Simulation summary

B4N3As [P-6m2], same cell size and shape as B4N3P
functional: HSEsol
theoretical band gap: 0.7 eV

Cs2ScInBr6 [Fm-3m]
functional: HSE06
theoretical band gap: 3.4 eV

LiGaSSe [P3m1], (0001)-plane biaxial strain: +2%, cell clamped out of plane
functional: PBE+D3(BJ)
theoretical band gap: 0.0 eV

rock salt boron nitride
functional: PBE
theoretical band gap: 1.1 eV
expt.: BN (hexagonal, P63/mmc): band gap = 5.8 eV (direct)

CaCd2P2 [P-3m1], uniaxial [11-20] strain of +1.6%
functional: PBE
theoretical band gap: 0.9 eV
expt.: unstrained CaCd2P2 (P-3m1): band gap = 1.58 eV (powder, photoluminescence)

InGa2AlS6 [R3]
functional: HSE06@PBE
theoretical band gap: 1.7 eV

Ca2ZrTiO6 [P4/mmm]
functional: rSCAN
theoretical band gap: 2.9 eV

CuCo2S4 [Fd-3m], at 5 GPa
functional: PBEsol
theoretical band gap: 0.0 eV
expt.: CuCo2S4 (Fd-3m) at ambient pressure: band gap = 0 eV (a metal, no gap)

Rh2O3(III)-type indium oxide, sheared by +1.5% between the [100] and [001] axes
functional: r²SCAN
theoretical band gap: 1.7 eV
expt.: unstrained In2O3 (Ia-3): band gap = 2.7 eV (300 K, indirect)

Al5InN6 [P31m], -3% equibiaxial strain in (0001)
functional: HSE06
theoretical band gap: 4.3 eV

MgZnO2 [Pmc21], -1.6% uniaxial strain along [100]
functional: HSE06@PBE
theoretical band gap: 3.9 eV
expt.: Mg0.5Zn0.5O (alloy): band gap = 4.5 eV (film, metastable solid solution)

TaVO5 [I4mm]
functional: PBEsol
remark: doubtful: the gap is so narrow that the bands may be crossed or inverted
theoretical band gap: 0.1 eV

NbTaSi2 [Cmmm]
functional: LDA
theoretical band gap: 0.0 eV

MoFe2B4 [Immm], (100)-plane biaxial strain: +2.25%, cell clamped out of plane
functional: LDA
theoretical band gap: 0.0 eV

GeBiSb3S7 [P3m1]
functional: rev-vdW-DF2
theoretical band gap: 0.4 eV

monoclinic HfO2 [P21/c], -1.2% biaxial strain in the (001) plane
functional: HSE06@PBE
theoretical band gap: 6.0 eV
expt.: unstrained HfO2 (monoclinic, P21/c): band gap = 5.7 eV

AlNbO4 [P-4m2]
functional: HSE03
theoretical band gap: 3.3 eV

AlBAs2 [R3m]
functional: HSE06@PBE
theoretical band gap: 1.2 eV

RbCuMnS2 [I-4m2]
functional: PBE
theoretical band gap: 0.5 eV

Y3TlZnP4 [P-43m], 2 GPa
functional: HSE06@PBE
theoretical band gap: 1.3 eV

Ga2SeS [P-6m2], uniaxial [1-100] strain of -2%
functional: GLLB-SC
theoretical band gap: 2.1 eV

HfTiSe4 [P21/m]
functional: PBE
theoretical band gap: 0.3 eV

magnesium bismuthide [P-3m1], same cell size and shape as Mg3Sb2
functional: mBJ
theoretical band gap: 0.4 eV
expt.: Mg3Bi2 (amorphous): band gap = 0.15 eV (film)

WMoSe2Te2 [P3m1], +2% equibiaxial strain in (0001)
functional: HSE06@PBE
remark: doubtful: the step to a band edge, which was taken from another method's bands, may not hold here
theoretical band gap: 0.9 eV